Calculated properties

* C14 Laves phase TiFe<sub>2</sub>, under biaxial strain of -1.5% in the (0001) plane: DFT-PBEsol near-Fermi-level density of states (DOS, window half-width ≈ 0.4 eV) 1.272 states/eV per atom, spin polarisation in the vicinity of the Fermi level -6.65 %, highest spin magnetic moment among all atomic sites 0.872 μ_B, strain energy E<sub>s</sub> 6.980 meV/atom, average of the two in-plane principal stresses (tension taken as positive) -6.173 GPa [measured: TiFe2 (P63/mmc): ordered moment = 1.4 μB (for Fe, the largest, on the 6h site, at 4 K)]
* NbMoN<sub>2</sub> (space group P-3m1, no. 164), P-3m1 configuration, 62% heteroatomic pairs: rev-vdW-DF2 near-Fermi-level density of states (DOS, window half-width ≈ 0.4 eV) 0.430 states/eV per atom
* TiNb4VN6 (space group Pmm2), at 4 GPa: DFT-PBE near-Fermi-level density of states (DOS, window half-width ≈ 0.4 eV) 0.519 states/eV per atom
* Hf<sub>3</sub>Zr<sub>5</sub>N<sub>8</sub> (space group P-6m2, no. 187), P-6m2 configuration, 38% heteroatomic pairs: revTPSS near-Fermi-level density of states (DOS, window half-width ≈ 0.4 eV) 0.256 states/eV per atom